First-principles data

Calculations on AgYSSe (space group P2₁, monoclinic) with AM05 yield a volume of 22.4 Å³/atom.
With AM05, we obtain for ZnV₂CrN (space group P4/mmm, tetragonal) a volume of 11.4 Å³/atom.
Calculations on Zn₂HgCdTe₂Se₂ (space group P1, triclinic) with DFT (PBEsol) yield a volume of 27.9 Å³/atom.
Calculations on Al₅Cu₄Mn (space group P4/mmm, tetragonal) with DFT (PBEsol) yield a volume of 12.7 Å³/atom.
Calculations on Zn₄Ag₅Nb (space group P4/mmm, tetragonal) with PET-OMat-S (machine-learned potential) yield a volume of 16.5 Å³/atom.
With MACE-MPA-0 (machine-learned potential), we obtain for NiRuF₆ (space group R3̄, rhombohedral) a volume of 13.0 Å³/atom.
Calculations on RaAs₂O₆ (space group P3̄1m, trigonal) (+1.6% [11̄00] uniaxial strain) with DFT (PBEsol) yield a volume of 14.2 Å³/atom.
Calculations on zircon-type VLuO₄ (space group I4₁/amd, tetragonal) with PET-MAD-S 1.6+D3(BJ) (machine-learned potential) yield a volume of 12.6 Å³/atom. Measurements on it find a volume of 12.80 Å³/atom (298 K, diffraction).
Calculations on Nb₄Ti (space group C2/m, monoclinic) (+1.6% [100] uniaxial strain) with PET-OMat-S (machine-learned potential) yield a volume of 18.1 Å³/atom.
Calculations on GaAgMgBa (space group R3m, rhombohedral) (+3.6% [0001] uniaxial strain) with N12 yield a volume of 28.3 Å³/atom.
With r2SCAN meta-GGA, we obtain for Al₄Ga₄Sb₅As₃ (space group P3m1, trigonal) a volume of 26.7 Å³/atom.
Calculations on In₆SnNi₂Pd (space group Pm, monoclinic) with DFT (PBEsol) yield a volume of 20.6 Å³/atom.